First-principles data

Compound	Space group	System	Method	Volume per atom [Å³ per atom]	experiment
tetragonal ZrH2	-	-2.4% [100] uniaxial strain	r2SCAN	9.1	unstrained ZrH2 (I4/mmm): volume = 9.13 Å³/atom (diffraction)
rock-salt NbC	Fm-3m, No. 225	-	AM05	11.1	volume = 11.16 Å³/atom (diffraction)
erlichmanite (OsS2)	-	-	PBEsol	14.6	volume = 14.79 Å³/atom (diffraction)
elpasolite K2NaInF6	-	-	PBEsol	15.8	-